With DFT (PBEsol), we obtain for Lu2BiAsO8 (space group C2) (+2.4% biaxial strain in the (001) plane) (remark: doubtful) a directionally averaged long-wavelength refractive index of 2.303. With DD-RSH-CAM, we obtain for YLuNbAsO8 (space group I-4m2) a calculated energy band gap of 7.61 eV. Calculations on hexagonal hafnium ditelluride (space group #186) with r2SCAN+D3(BJ) yield an electronic DOS in a window of about ±0.2 eV centered on the Fermi energy of 0.189 states/eV per atom. Calculations on rhombohedral YSc2AlN4 (space group #166) (pressurized to 9 GPa) with PET-OMat-S (machine-learned potential) yield an atomic volume of 11.0 Å³ per atom. Calculations on orthorhombic TaRuIrCu (space group #47) with SOGGA yield an electronic DOS in a window of about ±0.2 eV centered on the Fermi energy of 0.882 states/eV per atom and a mean Fermi velocity ⟨vF⟩ of 2.852 10⁵ m/s. With AM05, we obtain for tetragonal sodium niobate (space group #99) an atomic volume of 12.4 Å³ per atom. Experiment gives NaNbO3 (Pbcm) a volume of 11.92 Å³/atom (diffraction). Calculations on YHSeS (space group Pm) with r2SCAN+rVV10 yield a calculated energy band gap of 2.20 eV. With PET-OMat-S (machine-learned potential), we obtain for MnP-type WP (space group Pnma) (+2% biaxial strain in the (010) plane) a lowest ω_opt(Γ) (< 0 if imaginary) of 101.3 cm^-1. Calculations on orthorhombic PbZnS2 (space group #31) with DD-RSH-CAM yield a calculated energy band gap of 2.88 eV. Calculations on TiIr2Ga (space group Fm-3m) with RPA@PBEsol (remark: doubtful: it includes the strain energy of another functional's geometry) yield a formation enthalpy of -0.71 eV atom⁻¹. Calculations on tetragonal ZrTiZn2Cu2In2 (space group #115) with PBEsol+DMFT yield a calculated energy band gap of 0.00 eV. With DSH, we obtain for rhombohedral LiYSe2 (space group #166) a calculated minimum direct band gap of 3.920 eV. Calculations on monoclinic Ti2WMoC4 (space group #10) with DFT (r2SCAN) yield an a of 5.293 Å, a length of lattice vector b of 3.056 Å, a unit-cell parameter c of 5.336 Å, a ρ of 8.636 g/cm³, a mean nearest-neighbor separation of 2.160 Å and an interaxial angle β in the conventional cell of 109.3 deg. Calculations on monoclinic barium indate (space group #14) with DFT (PBEsol) yield an atomic volume of 22.5 Å³ per atom. Experimentally, Ba2In2O5 (Ima2) has a volume of 16.97 Å³/atom (diffraction). Calculations on trigonal SnSiGe2 (space group #156) with PET-OMat-S (machine-learned potential) yield an atomic volume of 25.9 Å³ per atom. With hybrid DFT (HSE06), we obtain for tetragonal TaIr (space group #141) (remark: without LO-TO splitting) a top zone-centre optical mode of 220 cm^-1. Calculations on rhombohedral NbSi3CGe3 (space group #160) with hybrid DFT (HSE06) yield an electronic DOS in a window of about ±0.2 eV centered on the Fermi energy of 0.301 states/eV per atom. With DFT (LDA), we obtain for rhombohedral AlBAs2 (space group #160) (under biaxial strain of -1% in the (0001) plane) a ΔE vs. the undeformed cell of 2.320 meV per atom and an average of the two in-plane principal stresses (tension taken as positive) of -2.117 GPa. Calculations on orthorhombic Si2GeSn (space group #42) (pressurized to 2 GPa) with DFT (LDA) yield an atomic volume of 24.1 Å³ per atom. Calculations on MgSe (space group R3m) (+2% uniaxial strain along [1-100]) with DFT (r2SCAN) yield a ΔE vs. the undeformed cell of 1.611 meV per atom and a longitudinal stress in uniaxial tension (+) or compression (−) of 0.997 GPa. With DFT (PBEsol), we obtain for rhombohedral Zn2GaAl3O8 (space group #166) (under biaxial strain of +1.2% in the (0001) plane) an atomic volume of 9.8 Å³ per atom. With DFT (LDA), we obtain for MgHgIrCu3 (space group R3m) an atomic volume of 14.2 Å³ per atom. With BEEF-vdW, we obtain for rhombohedral In3AlSb2As2 (space group #160) an atomic volume of 31.9 Å³ per atom. Calculations on trigonal ZrSnSe3Te (space group #156) (lattice fixed to that of ZrTiSe3Te) with DFT (LDA) yield an electronic DOS in a window of about ±0.2 eV centered on the Fermi energy of 0.368 states/eV per atom. With HSE06+D3(BJ), we obtain for trigonal PtTiNb2S8 (space group #156) (+2.4% biaxial (0001) strain at constant perpendicular cell length) an electronic DOS in a window of about ±0.4 eV centered on the Fermi energy of 0.316 states/eV per atom, a ΔE vs. the undeformed cell of 14.23 meV per atom and an average of the two in-plane principal stresses (tension taken as positive) of 4.987 GPa. Calculations on rhombohedral GaAl2B2Sb5 (space group #160) (-1.5% uniaxial deformation along [0001]) with DFT (r2SCAN) yield a ΔE vs. the undeformed cell of 2.428 meV per atom and a longitudinal stress in uniaxial tension (+) or compression (−) of -2.106 GPa. Calculations on rhombohedral BaSrAsI (space group #160) with DFT (r2SCAN) yield a calculated energy band gap of 1.70 eV. With SOGGA, we obtain for Hg2Zn2STe3 (space group Pm) (at 2 GPa) (remark: without LO-TO splitting) a top zone-centre optical mode of 264 cm^-1. Calculations on rhombohedral Y6NbSe12 (space group #148) with MACE-MPA-0 (machine-learned potential) yield a lowest ω_opt(Γ) (< 0 if imaginary) of -57.69 cm^-1. Calculations on tetragonal molybdenum diboride (space group #141) (lattice fixed to that of TaB2) with DFT (PBEsol) (remark: doubtful) yield a ρab (phonon-limited, 300 K) of 57.45 μΩ-cm, a phonon resistivity ρph parallel to c at T = 300 K of 109.2 μΩ-cm, an electron-phonon coupling strength λ of 2.775 and an electron MFP at 300 K of 1.085 nm. Experiment gives unstrained MoB2 (hexagonal, P6/mmm) a resistivity of 45 μΩ cm. Experiment gives unstrained MoB2 (phase not stated) a resistivity of 45 μΩ cm (293 K). Calculations on tetragonal WMoPt2 (space group #123) with DFT (PBEsol) yield a lowest ω_opt(Γ) (< 0 if imaginary) of 94.48 cm^-1. With DFT (PBEsol), we obtain for orthorhombic Ta2Pd (space group #69) (remark: without LO-TO splitting) a top zone-centre optical mode of 175 cm^-1.